{"compound": "CsLaTe2", "space_group": "P63/mmc", "method": "r2SCAN+rVV10", "V/N [Å³ per atom]": 42.8}
{"compound": "Ca-Y-Zn compound Ca2Y2Zn3", "space_group": "R-3m, No. 166", "method": "DFT (r2SCAN)", "V/N [Å³ per atom]": 26.1}
{"compound": "CsPrS2", "space_group": "P63/mmc", "method": "r2SCAN+rVV10", "V/N [Å³ per atom]": 31.3}
{"compound": "AuGa4S7 (gold gallium sulfide)", "space_group": "Pmn21, No. 31", "method": "r2SCAN+rVV10", "V/N [Å³ per atom]": 24.1}
{"compound": "Ge3VCl9", "space_group": "Cc", "method": "r2SCAN+U+rVV10", "V/N [Å³ per atom]": 26.4}
{"compound": "C14H13BClF2N3O", "space_group": "P-1, No. 2", "method": "r2SCAN+rVV10", "V/N [Å³ per atom]": 9.3}
{"compound": "C12H20Cl2N2OPt", "space_group": "P-1, No. 2", "method": "r2SCAN+rVV10", "V/N [Å³ per atom]": 9.2}
{"compound": "SrTl2Po2", "space_group": "R-3m, No. 166", "method": "r2SCAN+rVV10", "V/N [Å³ per atom]": 37.8}
{"compound": "Cd2SiTe4", "space_group": "I-42m, No. 121", "method": "r2SCAN+rVV10", "V/N [Å³ per atom]": 33.9}
{"compound": "Sr8As5I", "space_group": "I-4", "method": "r2SCAN+rVV10", "V/N [Å³ per atom]": 30.8}
{"compound": "Ti3Pt2Si3 (titanium platinum silicide)", "space_group": "Cmcm, No. 63", "method": "DFT (r2SCAN)", "V/N [Å³ per atom]": 15.0}
{"compound": "Y5Pd2Sb (yttrium palladium antimonide)", "space_group": "I4/mcm, No. 140", "method": "DFT (r2SCAN)", "V/N [Å³ per atom]": 25.7}
{"compound": "C4H6CdClN2O4P", "space_group": "P-1, No. 2", "method": "r2SCAN+rVV10", "V/N [Å³ per atom]": 10.7, "lab value": "volume 11.24 Å³/atom (293 K, diffraction)"}
{"compound": "Au5Zn4Bi", "space_group": "P4/mmm", "method": "DFT (r2SCAN)", "V/N [Å³ per atom]": 17.4}
{"compound": "Pd-Ag-Au compound Pd2Ag3Au4", "space_group": "C2/m, No. 12", "method": "DFT (r2SCAN)", "V/N [Å³ per atom]": 16.8}
{"compound": "Cs4I2O9", "space_group": "P63/mmc, No. 194", "method": "DFT (r2SCAN)", "V/N [Å³ per atom]": 21.0}
{"compound": "Ac2BiH3", "space_group": "C2/m", "method": "DFT (r2SCAN)", "V/N [Å³ per atom]": 21.8}
{"compound": "TlCdNpCl6 (thallium cadmium neptunium chloride)", "space_group": "P-31c, No. 163", "method": "r2SCAN+rVV10", "V/N [Å³ per atom]": 31.2}
{"compound": "Tb-Cu-In compound TbCu2In", "space_group": "Fm-3m, No. 225", "method": "DFT (r2SCAN)", "V/N [Å³ per atom]": 17.9, "lab value": "volume 18.10 Å³/atom (diffraction)"}
{"compound": "Ba-Cu-Ga compound Ba2CuGa", "space_group": "R3m, No. 160", "method": "r2SCAN+rVV10", "V/N [Å³ per atom]": 37.9}
{"compound": "KNaPaCl6 (potassium sodium protactinium chloride)", "space_group": "P-31c, No. 163", "method": "r2SCAN+rVV10", "V/N [Å³ per atom]": 31.0}
{"compound": "Ca-Rh-In compound CaRh6In5", "space_group": "Cmmm, No. 65", "method": "DFT (r2SCAN)", "V/N [Å³ per atom]": 16.8}
{"compound": "Ti-Cu-Al compound Ti2CuAl", "space_group": "P4/mmm, No. 123", "method": "DFT (r2SCAN)", "V/N [Å³ per atom]": 15.1}
{"compound": "K2AuBr7 (potassium gold bromide)", "space_group": "I4/mmm, No. 139", "method": "r2SCAN+rVV10", "V/N [Å³ per atom]": 34.6}